Calculated properties

InGaP₂ in Pmn2₁ was studied in PBEsol, where its average volume per atom equals 23 Å3/atom. MgZnSnSiO6 in R3 was studied in MACE-MPA-0+D3(BJ) (machine-learned potential), where its average volume per atom equals 10 Å3/atom. Within PBEsol, Cd₂HgZn₂SeS₄ in Cm is found to have an average volume per atom of 24 Å3/atom. Mo was studied in MACE-MPA-0 (machine-learned potential), where its average volume per atom equals 16 Å3/atom. In the lab, it shows a volume of 15.58 Å³/atom (diffraction). Within rev-vdW-DF2, C in R3̄m is found to have an average volume per atom of 9 Å3/atom. When C (Fd-3m) is measured, the volume is 5.67 Å³/atom (303 K, diffraction). Within PBEsol, OsRu₃P₈ in C2/m is found to have an average volume per atom of 14 Å3/atom. Li₃AgCl₄ in Pm3̄m was studied in MACE-MPA-0+D3(BJ) (machine-learned potential), where its average volume per atom equals 18 Å3/atom. Within MACE-MPA-0 (machine-learned potential), Pb2SeTe in C2/m is found to have an average volume per atom of 33 Å3/atom. TaNbN₂ in Pm was studied in r2SCAN, where its average volume per atom equals 11 Å3/atom. Within MACE-MPA-0+D3(BJ) (machine-learned potential), Al₄SbAs₃ in P4̄3m is found to have an average volume per atom of 24 Å3/atom. Within PET-MAD-S 1.6+D3(BJ) (machine-learned potential), SnPtS4 in C2/m is found to have an average volume per atom of 21 Å3/atom. Within LDA, Li in Fm-3m is found to have an average volume per atom of 19 Å3/atom. When it is measured, the volume is 21.35 Å³/atom (diffraction).